formula  space group  system  experimental value  functional  remark  result
CoNi  P-6m2  (11-20) face, 4.9 Å film  -  DFT (LDA)  -  workfunction 4.79 eV
In3GaSb4  I-42m  neutral Ga vacancy, 40-atom cell, from the pure elements  -  PET-OMat-S (machine-learned potential)  -  defect formation enthalpy ΔHf 1.86 eV
Ga2TeSe  Pnma  two-dimensional crystal, 1 layer  -  HSE06+D3  -  average nearest-neighbor distance 2.501 Å; distance between the outermost atomic planes 5.121 Å; a-axis lattice constant 3.926 Å; length of lattice vector b 6.770 Å
corundum V2O3  -  Sn-on-vanadium substitution, 1 in 16  -  DFT-HSE06  -  total magnetic moment per cell 31 μ_B; maximum atom-resolved spin moment 1.758 μ_B
NaCl-type RuH  -  (001) face, 11.9 Å film  -  DFT-r2SCAN  -  workfunction 5.14 eV
Pt2Pd2Ni5  C2/m  (100) face, 10.4 Å film  -  DFT-HSE06  doubtful  workfunction 4.33 eV
HfZr3Zn8  P3m1  neutral Zn vacancy (site 2 of 4), 36-atom cell  -  r²SCAN+D3(BJ)  -  mean density of states in a window of roughly ±0.4 eV centred on EF 0.896 states/eV per atom
ZrTiAs2Te2  Imm2  neutral Zr-on-Ti antisite defect, 30-atom cell  -  DFT-r2SCAN  -  mean density of states in a window of roughly ±0.4 eV centred on EF 0.203 states/eV per atom
ZnC  P-3m1  B substituting for C, 1 in 18  -  DFT (LDA)  -  mean density of states in a window of roughly ±0.4 eV centred on EF 0.144 states/eV per atom
Y2HfGa2  P4/mbm  (100) face, 14.5 Å film  -  HSE12s  doubtful: it includes the strain energy of another functional's geometry  specific surface energy 1.78 J/m²
MgLaAgSi2  I-4m2  -  -  DFT (LDA)  -  mean density of states in a window of roughly ±0.2 eV centred on EF 0.449 states/eV per atom
Ti2VN3  P21/m  (010) face, 8.8 Å film  -  MGGAC  -  mean density of states in a window of roughly ±0.2 eV centred on EF 0.405 states/eV per atom
Hf3S2SeTe3  -  two-dimensional crystal  -  HSE12  doubtful  E_vac − E_CBM 4.52 eV
Zr2Pt2Ga  C2/c  -  -  DFT-PBEsol  -  computed band-gap energy 0.00 eV
Ti4AgIn3  Fmmm  Zn-on-In substitution (next to 4 Ag and 8 Ti), 1 in 12  -  DFT-PBEsol  -  substitution energy E_sub 0.33 eV
Ba2CaFeO6  Fm-3m  (110) face, 5.8 Å film  -  DFT (LDA)  -  maximum atom-resolved spin moment 1.586 μ_B
TiIrGe  Pnma  (010) face, 7.9 Å film  -  DFT (LDA)  -  ionization potential 4.47 eV
Zr2TiPt2NiGe3  Imm2  -  -  MACE-MPA-0 (machine-learned potential)  -  speed of sound (shear waves, polycrystal) 2.558 km s⁻¹; θD from elastic constants 323.4 K
CaPd4P2  P42/mnm  -  -  DFT-r2SCAN  -  computed band-gap energy 0.00 eV
BaAgBi  P4/nmm  -  BaAgBi (P63/mmc): volume = 32.17 Å³/atom (293 K, diffraction)  r²SCAN+D3(BJ)-ATM  -  cell volume per atom 32.6 A^3/atom
Ba2PtGa  R3m  (11-20) face, 4.5 Å film  -  rev-vdW-DF2  doubtful: it includes the strain energy of another functional's geometry  specific surface energy 0.49 J/m²
Mn7FeAl8  Cmmm  middle pair  -  SOGGA11  -  mean density of states in a window of roughly ±0.4 eV centred on EF 0.919 states/eV per atom; spin polarization around the Fermi energy -63.50 %; total magnetic moment per cell 26.2 μ_B; maximum atom-resolved spin moment 1.881 μ_B
RuPtNi3Al5  P4mm  -  -  DFT-PBEsol  without LO-TO splitting  maximum zone-center phonon frequency (no LO-TO splitting) 386 1/cm
MgZr2Ti  P4/mmm  -  -  DFT-HSE06  -  mean density of states in a window of roughly ±0.2 eV centred on EF 0.597 states/eV per atom
Nb6Al7  R-3m  Co-on-Al substitution (6-fold site), 1 in 28  -  DFT-r2SCAN  -  mean density of states in a window of roughly ±0.4 eV centred on EF 0.540 states/eV per atom
Sc6HfTi3N8  Cm  -  -  MACE-MPA-0 (machine-learned potential)  -  cell volume per atom 12.3 A^3/atom
Co3Ni2Si5  P4/mmm  (110) face, 7.9 Å film  -  HISS  -  computed band-gap energy 0.00 eV
FrRbMnF5  Pmmm  Ge-on-Mn substitution, 1 in 4  -  DFT-HSE06  doubtful  substitution energy E_sub 0.98 eV
In4AlP3Sb2  I-4m2  Ga-on-In substitution (next to 4 P), 1 in 12  -  DFT-HSE06  -  substitution energy E_sub -0.09 eV
Cd3SSe2  P63mc  (10-10) surface, 7.3 Å film  -  DFT-r2SCAN  -  E_vac − E_CBM 4.20 eV
Ge3Si  Pmma  -  -  DFT-HSE06  -  computed maximum bandgap in the neighbourhood of the Fermi energy 0.890 eV; computed ε(lowest unoccupied) − ε(highest occupied) 0.890 eV
BaInCrF6  P3m1  neutral In-on-Ba antisite, 54-atom cell  -  PBEsol+DMFT  -  largest persistent d-electron local moment in the paramagnet 2.934 μ_B; maximum short-time (τ = 0) d-shell moment 3.020 μ_B